Calculations on Cu₄MnNiGe₂S₈ (space group Amm2, no. 38) with PBEsol yield a calculated energy gap of 0.0 eV.

With MGGAC, we obtain for TiFeGe (titanium iron germanide) (space group P6₃/mmc, no. 194) a calculated energy gap of 0.0 eV.

Calculations on zircon-type ScVO₄ (space group I4₁/amd, no. 141) (+1.5% biaxial strain in the (110) plane) with HSE06 yield a calculated energy gap of 4.2 eV. As measured, unstrained ScVO4 (I41/amd) has an optical gap of 3.49 eV (77 K, lowest band of the luminescence excitation spectrum).

Calculations on TlSiP (space group R3m, no. 160) with optB88-vdW yield a calculated energy gap of 0.0 eV.

With PBEsol, we obtain for ZnGa2S2TeSe (space group P1) a calculated energy gap of 1.4 eV.

With LDA, we obtain for Al₄SiC₄ (space group P6₃mc, no. 186) (-3% biaxial strain in the (0001) plane) a calculated energy gap of 1.0 eV. Experimentally, unstrained Al4SiC4 (hexagonal wurtzite-type Al4SiC4, P63mc) has a band gap of 2.5 eV (phase modulated spectroscopic ellipsometry).

Calculations on C₆H₁₁NO₂ (space group Pna2₁, no. 33) (at 4 GPa) with r2SCAN+D3(BJ) yield a calculated energy gap of 5.1 eV.

With HSE06, we obtain for intermetallic CuMoFe₂Pt₄ (space group P4/mmm, no. 123) (+1.5% biaxial strain in the (001) plane, other dimensions held) a calculated energy gap of 0.0 eV.

Calculations on Hf₃TiN₂ (hafnium titanium nitride) (space group Amm2, no. 38) with HSEsol yield a calculated energy gap of 0.0 eV.

Calculations on TiBr₂Cl (space group Amm2, no. 38) (+1% biaxial strain in the (100) plane, other dimensions held) with r2SCAN+D3(BJ) yield a calculated energy gap of 0.5 eV.

Calculations on SrSbO₃ (space group C2/m, no. 12) (on the lattice of SrBiO3) with HSE06 yield a calculated energy gap of 1.8 eV.

With HSE06@PBE, we obtain for HfSi2O6 (space group C222) (at 5 GPa) a calculated energy gap of 6.8 eV.

With WC, we obtain for In3PAs2 (space group P-3m1) a calculated energy gap of 0.0 eV. In experiments on In3PAs2 (alloy, F-43m), the band gap is 0.7 eV (0 K, transmission edge and photoluminescence).

Calculations on MgNi2Te3 (space group P6322) with PBEsol+DMFT yield a calculated energy gap of 0.0 eV.

Calculations on TaPtGe (tantalum platinum germanide) (space group Pnma, no. 62) with HSE03+SOC yield a calculated energy gap of 0.0 eV.

With HSE06, we obtain for InBiSe₂ (indium bismuth selenide) (space group R3m, no. 160) (R3m order with 40% unlike pairs) a calculated energy gap of 0.8 eV.